BN (P-6m2), started as WC type
functional: rev-vdW-DF2
V/N: 5.9 Å3/atom
observed: BN (F-43m): volume = 5.91 Å³/atom (diffraction)

β-lithium aluminide (Fd-3m, no. 227), +1% equibiaxial strain in (001)
functional: PET-OMat-S (machine-learned potential)
V/N: 16.1 Å3/atom

hexagonal zinc selenide, under an applied pressure of 0.5 GPa
functional: PET-OMat-S (machine-learned potential)
V/N: 23.4 Å3/atom
observed: ZnSe (P63mc) at ambient pressure: volume = 22.39 Å³/atom (diffraction)

B1 tantalum carbide, under an applied pressure of 4 GPa
functional: DFT (LDA)
V/N: 10.6 Å3/atom
observed: TaC (Fm-3m) at ambient pressure: volume = 11.04 Å³/atom (diffraction)

MoSiC2 (P-4m2, no. 115)
functional: SevenNet-0 (machine-learned potential)
V/N: 11.6 Å3/atom

LuTi3H8 (Pm-3m, no. 221)
functional: DFT-PBE
V/N: 8.0 Å3/atom

Sc3BTl (Pm-3m)
functional: PET-OMAD-S (machine-learned potential)
V/N: 19.8 Å3/atom
observed: volume = 18.47 Å³/atom (diffraction)

cubic boron arsenide (F-43m, no. 216), -0.8% equibiaxial strain in (111)
functional: BLYP
V/N: 14.3 Å3/atom
observed: unstrained BAs (F-43m): volume = 13.63 Å³/atom (diffraction)

Cu3Au-type ScPt3, +4.5% [001] uniaxial strain
functional: DFT-r2SCAN
V/N: 16.0 Å3/atom
observed: unstrained ScPt3 (Pm-3m): volume = 15.50 Å³/atom (diffraction)

rock-salt lead telluride (Fm-3m, no. 225)
functional: DFT-PBEsol
V/N: 33.4 Å3/atom
observed: volume = 29.18 Å³/atom (diffraction)

GaAlBP3 (P3m1, no. 156)
functional: PBE+D3
V/N: 17.5 Å3/atom

cadmium sulphide (Cmc2_1, no. 36)
functional: DFT-PBEsol
V/N: 24.8 Å3/atom
observed: CdS (F-43m): volume = 24.81 Å³/atom (diffraction)

naquite (iron monosilicide), under an applied pressure of 4 GPa
functional: DFT (LDA)
V/N: 10.3 Å3/atom

SrAlSiH (P3m1, no. 156), -2.25% equibiaxial strain in (0001)
functional: DFT-PBE
V/N: 18.6 Å3/atom

Cs2AgSbBr6 double perovskite (Fm-3m)
functional: DFT-r2SCAN
V/N: 35.4 Å3/atom

platinum, -1.5% equibiaxial strain in (001)
functional: DFT-r2SCAN
V/N: 15.2 Å3/atom
observed: unstrained Pt (Fm-3m): volume = 15.09 Å³/atom (diffraction)

aluminum nitride, under an applied pressure of 6 GPa
functional: MEAM (force field)
V/N: 10.2 Å3/atom
observed: AlN (P63mc) at ambient pressure: volume = 10.43 Å³/atom (diffraction)

CsAu3Te2 (P-3m1, no. 164)
functional: WC
V/N: 32.7 Å3/atom

GaAl2N3 (I-4m2, no. 119)
functional: DFT-PBEsol
V/N: 10.8 Å3/atom

Mg2RhAu (P4/mmm, no. 123)
functional: PET-OMAD-S (machine-learned potential)
V/N: 15.6 Å3/atom

YGa2 (P6/mmm, no. 191), -1.5% equibiaxial strain in (11-20)
functional: PET-OMAD-S (machine-learned potential)
V/N: 19.7 Å3/atom
observed: unstrained YGa2 (P6/mmm): volume = 21.05 Å³/atom (diffraction)

Mg2PI (R-3m, no. 166)
functional: DFT (LDA)
V/N: 22.4 Å3/atom

SiGe (P-6m2, no. 187), -3.6% equibiaxial strain in (10-10)
functional: DFT-PBEsol
V/N: 20.1 Å3/atom

Rb2BrF (P4/mmm, no. 123)
functional: PET-OMAD-S (machine-learned potential)
V/N: 33.3 Å3/atom

SrSn3Te4 (Pm-3m)
functional: DFT-r2SCAN
V/N: 33.8 Å3/atom

shandite-type Ni3Sn2S2 (R-3m)
functional: DFT (LDA)
V/N: 15.4 Å3/atom
observed: volume = 16.19 Å³/atom (diffraction)

antiperovskite K3OI, under an applied pressure of 2 GPa
functional: PBEsol+D3(BJ)
V/N: 25.5 Å3/atom
observed: K3OI (Pm-3m) at ambient pressure: volume = 29.49 Å³/atom (diffraction)

B1 niobium monocarbide
functional: DFT (LDA)
V/N: 10.8 Å3/atom
observed: volume = 11.16 Å³/atom (diffraction)

ZrNi2Si2 (I4/mmm)
functional: DFT (LDA)
V/N: 13.1 Å3/atom
observed: volume = 13.61 Å³/atom (diffraction)

NaNbS2 (P63/mmc), -0.5% uniaxial strain along [0001]
functional: PET-OMat-S+D3(BJ) (machine-learned potential)
V/N: 17.4 Å3/atom
observed: unstrained NaNbS2 (P63/mmc): volume = 17.81 Å³/atom (diffraction)

hcp silver, under an applied pressure of 4.5 GPa
functional: SCC-DFTB (tight binding)
V/N: 18.5 Å3/atom
observed: Ag (P63/mmc) at ambient pressure: volume = 17.81 Å³/atom (diffraction)

TaV2N3 (P-6m2, no. 187)
functional: PET-MAD-S 1.6 (machine-learned potential)
V/N: 9.4 Å3/atom